DFT results

DFT (PBE) run on Ag2BaSe4Sn (I222) finished: unit-cell edge length a = 7.149 Å, lattice parameter b = 7.716 Å, unit cell dimension c = 8.589 Å, mass per unit volume = 5.521 g/cm3, mean NN distance = 2.683 Å, minimum interatomic distance = 2.566 Å; vs experimental value: a = 7.115, b = 7.499, c = 8.338 Å (298 K, diffraction, on the paper's own axes), density = 5.88 g/cm³ (orthorhombic, calculated from X-ray cell)
r2SCAN+D3(BJ) run on MoTe2 (P2_1/m), substitutional bismuth on the tellurium site (Bi_{Te}) (site 2 of 4), doped with 12.5% bismuth finished: unit-cell edge length a = 6.343 Å, lattice parameter b = 3.499 Å, unit cell dimension c = 13.69 Å, doped-site bond distance d_avg, averaged over the 3 nearest neighbours = 2.837 Å, relative change in mean atomic volume = -1.386 %